We ran r2SCAN meta-GGA on TaV2 (Cmmm) and found that its volume is 15.0 Å³/atom. When TaV2 (Fd-3m) is measured, the volume is 15.29 Å³/atom (diffraction). When TaVGe (P$\bar{6}$2m) is calculated with PET-OMat-S (machine-learned potential), the bulk modulus is 192 GPa. When NaC$_{9}$H$_{7}$O$_{7}$ (P$\bar{1}$) is calculated with DFT (PBEsol), the lowest optical phonon at the zone centre (negative if imaginary) is 54.67 cm⁻¹, the mean electronic relative permittivity is 2.694 and the long-wavelength refractive index (mean over directions) is 1.641. We ran rVV10 on C18H12N6NiS4 (P-1) (at 3 GPa) (remark: doubtful: the cell isn't fully relaxed; without LO-TO splitting) and found that its top optical phonon is 3271 cm-1. We ran HSE06 hybrid DFT on double perovskite Ba$_{2}$LuRuO$_{6}$ and found that its volume is 14.2 Å³/atom. Measurements on it find a volume of 14.15 Å³/atom (diffraction). We ran HSE06 hybrid DFT on Co$_{2}$SiGe (P2$_{1}$) and found that its energy of formation is -0.12 eV/atom. We ran DFT (PBEsol) on Li3SbSSe3 (R3m) (remark: doubtful) and found that its hole mass (harmonic mean over directions) is 1.603 m_e. We ran PET-MAD-S 1.6 (machine-learned potential) on Ti2CuAl2 (I4mm) (-1% biaxial strain in the (001) plane) and found that its volume is 14.8 Å³/atom. We ran AM05 on stannite Cu$_{2}$CdSnS$_{4}$ (I$\bar{4}$2m) (+1% uniaxial strain along [110]) and found that its volume is 21.1 Å³/atom. We ran DFT-LDA on Ir$_{3}$Si$_{2}$ (P$\bar{3}$m1) (-2% biaxial strain in the (0001) plane) and found that its density of states within about 0.2 eV of the Fermi level is 0.204 states/eV per atom, its energy relative to the unstrained cell is 12.97 meV/atom and its mean in-plane stress, positive in tension is -7.069 GPa. We ran MACE-MPA-0 (machine-learned potential) on Sn$_{6}$Se$_{5}$ (C2/m) and found that its bulk modulus is 29 GPa. When La$_{4}$In$_{5}$Se$_{13}$ (Pbam) is calculated with DFT (PBEsol), the volume is 26.3 Å³/atom.